According to PET-MAD-S 1.6 (machine-learned potential), TaZrWSi6 (Fmm2) (remark: without LO-TO splitting) has a highest Γ-point phonon frequency of 367 1/cm.
At the DFT-r2SCAN level, delafossite ScCuO2 (R-3m, #166) (remark: without LO-TO splitting) shows a highest Γ-point phonon frequency of 700 1/cm.
At the HISS level, WRu2Ni (I4/mmm, #139) (remark: doubtful: it relaxed to a cell whose proportions differ from the given one's by over 8%; without LO-TO splitting) shows a highest Γ-point phonon frequency of 251 1/cm.
According to SevenNet-0 (machine-learned potential), Lu2Mn3Fe (R-3m, #166) (remark: without LO-TO splitting) has a highest Γ-point phonon frequency of 229 1/cm.
According to r2SCAN+rVV10, PbCdSe2 (R3m, #160) (on the lattice of PbHgSe2) (remark: without LO-TO splitting) has a highest Γ-point phonon frequency of 175 1/cm.
According to DFT-PBEsol, Ti3O (R-3c, #167) (remark: without LO-TO splitting) has a highest Γ-point phonon frequency of 556 1/cm.
At the SevenNet-l3i5 (machine-learned potential) level, MnCo2Sn (Fm-3m, #225) (remark: without LO-TO splitting) shows a highest Γ-point phonon frequency of 205 1/cm.
At the DFT-PBEsol level, Sn2SeTe (Pmmn, #59) (remark: without LO-TO splitting) shows a highest Γ-point phonon frequency of 124 1/cm.
According to PET-OMAD-S (machine-learned potential), RbTlSn2Cl6 (R3) (remark: without LO-TO splitting) has a highest Γ-point phonon frequency of 246 1/cm.
At the DFT-r2SCAN level, Pb4SSe3 (R-3m, #166) (remark: without LO-TO splitting) shows a highest Γ-point phonon frequency of 206 1/cm.
According to DFT-PBEsol, RbNaCdSnS4 (I-4, #82) (remark: without LO-TO splitting) has a highest Γ-point phonon frequency of 347 1/cm.
According to DFT-PBEsol, matlockite-type SrFBr (P4/nmm, #129) (remark: without LO-TO splitting) has a highest Γ-point phonon frequency of 288 1/cm.
According to DFT-PBEsol, AgCr4NiSe8 (F-43m) (remark: doubtful; without LO-TO splitting) has a highest Γ-point phonon frequency of 275 1/cm.
At the DFT-r2SCAN level, Ag3AlGa2O6 (C2/m, #12) (on the lattice of Na3AlGa2O6) (remark: without LO-TO splitting) shows a highest Γ-point phonon frequency of 649 1/cm.
At the DFT-PBEsol level, PbFCl-type LaSF (remark: without LO-TO splitting) shows a highest Γ-point phonon frequency of 335 1/cm.
At the PET-OMat-S+D3(BJ) (machine-learned potential) level, Ga3Al2As4Sb (R3m) (remark: without LO-TO splitting) shows a highest Γ-point phonon frequency of 368 1/cm.
At the MACE-MPA-0 (machine-learned potential) level, TiRuCN (Pmm2, #25) (remark: without LO-TO splitting) shows a highest Γ-point phonon frequency of 475 1/cm.
According to optB88-vdW, 2H-CuAlO2 (P63/mmc) (remark: without LO-TO splitting) has a highest Γ-point phonon frequency of 828 1/cm. In experiments on CuAlO2 (delafossite, R-3m), the highest zone-centre phonon is 767 cm⁻¹ (powder, Raman spectroscopy).
At the DFT-PBEsol level, ZrTa2Si2 (P4/mbm, #127) (remark: without LO-TO splitting) shows a highest Γ-point phonon frequency of 459 1/cm.
At the optB88-vdW level, Hf2PtS6 (P-3m1) (remark: without LO-TO splitting) shows a highest Γ-point phonon frequency of 337 1/cm.
According to DFT-PBEsol, TaW2MoP4 (P3m1, #156) (remark: without LO-TO splitting) has a highest Γ-point phonon frequency of 450 1/cm.
At the DFT-PBEsol level, Y2Fe4Si3Ge (Amm2, #38) (+1.2% biaxial strain in the (001) plane) (remark: without LO-TO splitting) shows a highest Γ-point phonon frequency of 425 1/cm.
At the DFT-r2SCAN level, SrO2 (Cmcm, #63) (-2% uniaxial strain along [100]) (remark: without LO-TO splitting) shows a highest Γ-point phonon frequency of 885 1/cm. When unstrained SrO2 (I4/mmm) is measured, the highest zone-centre phonon is 865 cm⁻¹ (powder, Raman).
At the PET-OMat-S (machine-learned potential) level, BaMgO2 (P4/nmm) (remark: without LO-TO splitting) shows a highest Γ-point phonon frequency of 519 1/cm.